r2SCAN meta-GGA predicts that Lu6PtGe2Si7 (Pm, No. 6) has a volume of 19 Å³ per atom.
HSE06 hybrid DFT gives Sr6MgHf(BO3)6 (R-3, No. 148) a volume of 12 Å³ per atom.
r²SCANh gives Li3Pr4ScMo8O32 (C2, No. 5) a volume of 13 Å³ per atom.
DFT (PBEsol) predicts that CuPdTe (P4/nmm, No. 129) has a volume of 17 Å³ per atom.
r2SCAN meta-GGA gives CsTh6Ga2Al5Ge2Si9 (P-6m2, No. 187) a volume of 22 Å³ per atom.
r2SCAN meta-GGA predicts that Hf2Al4C5 (R-3m) has a volume of 12 Å³ per atom.
r2SCAN meta-GGA gives FeCo7Al17Ge3 (Amm2, No. 38) a volume of 14 Å³ per atom.
r2SCAN meta-GGA gives Ge9O16 (P1, No. 1) a volume of 10 Å³ per atom.
r2SCAN meta-GGA gives Os7Si8 (R3, No. 146) a volume of 14 Å³ per atom.
r²SCAN+rVV10 predicts that MgAl2Te4 (R-3m, No. 166) has a volume of 31 Å³ per atom.
r²SCAN+rVV10 gives Pr3SbSe3 (R3c, No. 161) a volume of 27 Å³ per atom.
r2SCAN meta-GGA gives Rb5Ba3WSb3O16 (P1) a volume of 20 Å³ per atom.
r²SCAN+rVV10 gives PbGaF7 (P2_1, No. 4) a volume of 12 Å³ per atom.
HSEsol gives Cs6Ta5SbSi6S30 (P1, No. 1) a volume of 26 Å³ per atom.
r2SCAN meta-GGA predicts that Cs3K9B24O40Br4 (Cm) has a volume of 14 Å³ per atom.
r²SCAN+U predicts that NiV2O6 (C2/m, No. 12) has a volume of 11 Å³ per atom. When NiV2O6 (P-1) is measured, the volume is 10.88 Å³/atom (diffraction).